Simulation summary

* rhombohedral InGa$_2$N$_3$ (space group #146): SevenNet-0 (machine-learned potential) volume 13 Å³ per atom
* WMoSe3Te (space group P3m1), -1.5% uniaxial strain along [1-100]: HSE06@PBE calculated band gap 1.1 eV
* trigonal ordered Cd$_{0.5}$Zn$_{0.5}$S (space group #156): HSE06+D3(BJ) calculated band gap 2.6 eV
* hexagonal ordered GaTe$_{0.5}$Se$_{0.5}$ (space group #187), at a pressure of 2 GPa: PBE+D3(BJ) lowest optical phonon at the zone centre (negative if imaginary) 28.30 cm⁻¹
* Fe2PtNi5 (space group P4/mmm): EAM (force field) lowest optical phonon at the zone centre (negative if imaginary) 113.0 cm⁻¹
* CoPt2Al (space group P3m1), at 10 GPa: GGA-PBE density of states within about 0.2 eV of the Fermi level 0.948 states/eV per atom, mean Fermi velocity 3.152 10⁵ m/s, spin polarisation near the Fermi level -39.50 %, largest spin moment on one atom 1.115 μB
* trigonal AuCuSn$_2$ (space group #156), -3.6% (0001) biaxial strain: GGA-PBEsol (remark: doubtful) energy relative to the unstrained cell 30.36 meV/atom
* tetragonal Ba$_2$ZrTiO$_6$ (space group #99): LDA density 6.312 g/cm³, mean distance to the nearest neighbour 2.158 Å, lattice constant a 4.074 Å, lattice constant c 8.081 Å, mean distance from the Ba site to its 4 nearest neighbours 2.811 Å
* monoclinic ordered InP$_{0.5}$As$_{0.5}$ (space group #6): GGA-PBE energy of formation -0.2 eV per atom
* hexagonal CoAg (space group #187), -2% (11-20) biaxial strain: GGA-PBEsol strain normal to the (11-20) plane 2.054 %
* cubic Ag$_3$Al (space group #225): r²SCAN elastic constant C44 54.04 GPa, Poisson's ratio (Hill average) 0.425
* SnO2 (space group Fd-3m): HSEsol calculated band gap 3.4 eV [measured: SnO2 (phase not stated): band gap 3.5 eV (approximate value, undoped n-type)]
* trigonal ordered Sc$_{0.5}$Ga$_{0.5}$N (space group #156), in the unit cell of InGaN$_2$: GW (G0W0 from PBE) calculated smallest direct gap 2.604 eV
* TaMo$_3$SeTe$_7$, sheet: GGA-PBEsol (remark: doubtful) work function 4.5 eV
* Bi$_2$Sb$_2$S$_3$Te$_2$Se, sheet: AM05 hole mass (harmonic mean over directions) 0.317 m_e
* tetragonal NbCo$_2$Al (space group #123): WC density of states within about 0.2 eV of the Fermi level 0.735 states/eV per atom, mean Fermi velocity 3.840 10⁵ m/s
* tetragonal K$_2$PbSnCl$_6$ (space group #123): GGA-PBE hole mass (harmonic mean over directions) 0.143 m_e
* rhombohedral perovskite KNbO$_3$, -0.8% (0001) biaxial strain: GGA-PBE volume 13 Å³ per atom [measured: unstrained KNbO3 (P4mm): volume 12.98 Å³/atom (diffraction)]
* zinc-blende Si$_{0.5}$Ge$_{0.5}$ (space group #216): LDA shear modulus (Hill average) 62.21 GPa, Young's modulus (Hill average) 150.3 GPa, energy relative to the Pm structure -6.80 meV/atom, Poisson's ratio (Hill average) 0.208, Vickers hardness (empirical estimate) 9.394 GPa
* orthorhombic PNbO$_4$ (space group #63): SevenNet-0 (machine-learned potential) bulk modulus 104 GPa
* hexagonal Ta$_3$FeS$_6$ (space group #182), spin-paired calculation: GGA-PBE density of states within about 0.4 eV of the Fermi level 0.399 states/eV per atom
* Mg2Ge2N3Cl3 (space group R3), +1.2% biaxial strain in the (10-10) plane: GGA-PBEsol energy relative to the unstrained cell 1.907 meV/atom, mean in-plane stress, positive in tension 1.879 GPa
* HfZrCrN3 (space group Imm2), at 8 GPa: SevenNet-l3i5 (machine-learned potential) volume 11 Å³ per atom
* tetragonal NiS (space group #131): GGA-PBE (remark: without LO-TO splitting) top optical phonon 399 cm⁻¹ [measured: NiS (R3m): highest zone-centre phonon 370 cm⁻¹ (Raman)]
* rhombohedral ordered CdSe$_{0.5}$Te$_{0.5}$ (space group #160), biaxially strained by +3% in the (0001) plane, cell otherwise fixed: SevenNet-l3i5 (machine-learned potential) energy relative to the unstrained cell 15.30 meV/atom, mean in-plane stress, positive in tension 2.325 GPa
* monoclinic ScInYN$_3$ (space group #12): GGA-PBE calculated band gap 1.0 eV
* monoclinic NiSnP$_2$O$_8$ (space group #12): PET-OMat-S (machine-learned potential) (remark: without LO-TO splitting) top optical phonon 1170 cm⁻¹
* tetragonal In$_2$AlAs$_3$ (space group #119), -3.6% (110) biaxial strain: GW (G0W0 from PBE) calculated smallest direct gap 0.777 eV
* Ag2TaNbO6 (space group R3): GGA-PBE calculated band gap 2.0 eV
* rhombohedral V$_2$WNb$_2$C$_5$ (space group #166), -2% (0001) biaxial strain: PET-OMAD-S (machine-learned potential) volume 10 Å³ per atom
* wurtzite InAs (space group #186): PW91 (remark: doubtful) elastic constant C44 19.92 GPa, Poisson's ratio (Hill average) 0.295, Vickers hardness (empirical estimate) 3.504 GPa, longitudinal speed of sound in a polycrystal 3.873 km/s, transverse speed of sound in a polycrystal 2.088 km/s, elastic Debye temperature 224.3 K [measured: InAs (F-43m): Poisson's ratio 0.28 (polycrystal), Knoop hardness 330 kgf/mm², or 3.24 GPa (298 K), longitudinal speed of sound 4.28 km/s, transverse speed of sound 2.35 km/s, Debye temperature 249 K (bulk value)]
* monoclinic GeCO$_4$ (space group #5), at a pressure of 7.5 GPa: GGA-PBEsol lattice constant a 8.517 Å, lattice constant b 5.344 Å, lattice constant c 6.050 Å, density 3.585 g/cm³, mean distance to the nearest neighbour 1.469 Å, mean distance from the Ge site to its 4 nearest neighbours 1.809 Å